Simulation summary

With TPSS, we obtain for CdTiTa [P4/nmm] a density of states within about 0.2 eV of the Fermi level of 0.767 states/eV per atom.
With PBEsol, we obtain for Al5As4Sb [I-4m2] an elastic constant C33 of 99.79 GPa, an elastic constant C44 of 46.79 GPa, a Poisson's ratio (Hill average) of 0.272, a Vickers hardness (empirical estimate) of 5.518 GPa, a longitudinal speed of sound in a polycrystal of 5.515 km/s and a transverse speed of sound in a polycrystal of 3.089 km/s.
Calculations on elpasolite Cs2LiYCl6 [Fm-3m] with PET-OMat-S (machine-learned potential) yield a formation energy of -2.3 eV/atom.
With LDA, we obtain for Ge5C [P3m1] a lowest optical phonon at the zone centre (negative if imaginary) of 60.70 cm⁻¹.
Calculations on orthorhombic Ag3Sn (+1.5% uniaxial strain along [010]) with PBEsol yield a volume of 18 Å³/atom. Experimentally, unstrained Ag3Sn (Pmmn) has a volume of 18.49 Å³/atom (diffraction).
With HSE06, we obtain for Cd3PbTe4 [Pmm2] a calculated band gap of 1.5 eV.
With SevenNet-0+D3(BJ) (machine-learned potential), we obtain for SrBi2O6 [P-31m] a formation energy of -1.5 eV/atom.
Calculations on Al3P2As [I-4m2] (+1.5% biaxial strain in the (001) plane) with LDA yield a calculated smallest direct gap of 1.746 eV.
With MEAM (force field), we obtain for Co2Fe3 [C2/m] (remark: without LO-TO splitting) a highest zone-center phonon of 300 cm-1.
Calculations on InGaPSb [Pm] with r2SCAN yield a formation energy of -0.3 eV/atom.
With r2SCAN, we obtain for ordered Sn0.125Ge0.25Si0.625 [P-42m] (+2% uniaxial strain along [001]) an energy relative to the unstrained cell of 3.111 meV/atom and a uniaxial stress, positive in tension of 2.298 GPa.
Calculations on PbZn3Se2Te2 [Cm] with LDA yield a calculated band gap of 0.9 eV.
With PBEsol, we obtain for wurtzite InSb (-3% biaxial strain in the (0001) plane) a lowest optical phonon at the zone centre (negative if imaginary) of 28.34 cm⁻¹, a mean lattice thermal conductivity at 300 K of 8.773 W/(m K), a lattice thermal conductivity across the c axis at 300 K of 8.021 W/(m K), a lattice thermal conductivity along the c axis at 300 K of 10.28 W/(m K) and a mean lattice thermal conductivity at 300 K with a single isotope of each element of 8.808 W/(m K). Experimentally, unstrained InSb (F-43m) has a thermal conductivity of 0.17 W/(cm K) (273 K). Experimentally, unstrained InSb (zincblende, F-43m) has a thermal conductivity of 17 W/(m K) (298 K).
Calculations on KAgTe [P6_3/mmc] with MVS yield a hole mass (harmonic mean over directions) of 0.275 m_e.
With r2SCAN, we obtain for Rb2ZrCl6 [R-3] a lowest optical phonon at the zone centre (negative if imaginary) of 14.93 cm⁻¹, a mean electronic relative permittivity of 2.824, a long-wavelength refractive index (mean over directions) of 1.681 and a birefringence (extraordinary less ordinary index) of 0.000.
Calculations on Mg2ZnCdPt2O8 [Imm2] (+1% uniaxial strain along [010], other dimensions held) with r2SCAN yield a lowest optical phonon at the zone centre (negative if imaginary) of 111.2 cm⁻¹, a mean electronic relative permittivity of 4.966 and a long-wavelength refractive index (mean over directions) of 2.228.
Calculations on ordered Mg0.8Zn0.2O [R-3m] (+1.6% biaxial strain in the (0001) plane, other dimensions held) with r²SCANh yield a calculated smallest direct gap of 4.955 eV.
Calculations on Zr2Ni2Sn [Cmmm] with r2SCAN (remark: without LO-TO splitting) yield a highest zone-center phonon of 251 cm-1.
With MACE-MPA-0 (machine-learned potential), we obtain for TiNbP2 [P-3m1] a formation energy of -1.1 eV/atom.
Calculations on CuBr3 [R-3m] with GFN1-xTB (tight binding) (remark: without LO-TO splitting) yield a highest zone-center phonon of 206 cm-1.
Calculations on zircon-type ZrSiO4 with r2SCAN yield a mean lattice thermal conductivity at 300 K of 22.48 W/(m K), a lattice thermal conductivity across the c axis at 300 K of 21.33 W/(m K), a lattice thermal conductivity along the c axis at 300 K of 24.75 W/(m K) and a mean lattice thermal conductivity at 300 K with a single isotope of each element of 22.94 W/(m K). Experimentally, it has a thermal conductivity of 6.1 W/(m K) (zircon, ceramic), a thermal conductivity of 0.0401 W/(cm K) (zircon, single crystal, in the basal plane, 318.7 K, natural crystal with some impurity) and a thermal conductivity of 0.0392 W/(cm K) (zircon, single crystal, along c, 318.8 K, natural crystal with some impurity).
Calculations on AlAsO4 [I4_1/amd] with HSE06 yield a calculated smallest direct gap of 4.953 eV.
Calculations on YRhNiB2C [I-4m2] with LAK yield a density of states within about 0.2 eV of the Fermi level of 0.199 states/eV per atom.
Calculations on BaMg2O3 [Immm] (-0.8% biaxial strain in the (100) plane) with PBEsol yield an energy relative to the unstrained cell of 1.056 meV/atom and a mean in-plane stress, positive in tension of -1.447 GPa.
With B1WC, we obtain for PtSeO4 [I-4] a calculated smallest direct gap of 2.894 eV.
With PBEsol, we obtain for ordered Cs0.5K1.5Te [P-4m2] (on the lattice of CsK3Se2) a calculated smallest direct gap of 2.316 eV.
Calculations on Ta3PtB4 [Pmmm] with PBEsol yield a formation energy of -0.7 eV/atom.
With r2SCAN, we obtain for Be3Hg2ZnTe6 [P3m1] a volume of 28 Å³/atom.
With HSE06, we obtain for Rb3VSe4 [I-43m] a calculated smallest direct gap of 2.164 eV.
Calculations on BeZn2CdSeTe3 [Pm] with PBEsol yield a volume of 26 Å³/atom.
With LDA, we obtain for Pb4SiGe3 [P3m1] (remark: doubtful: it includes the strain energy of another functional's geometry) a formation energy of 0.3 eV/atom.
With r2SCAN, we obtain for TiNi2Sn [Fm-3m] a density of 8.448 g/cm³, a mean distance to the nearest neighbour of 2.627 Å, a lattice constant a of 6.067 Å and a mean distance from the Ti site to its 8 nearest neighbours of 2.627 Å. Experiment gives it a density of 8.35 g/cm³ (AlCu2Mn type, powder, X-ray density) and a = 6.09 Å.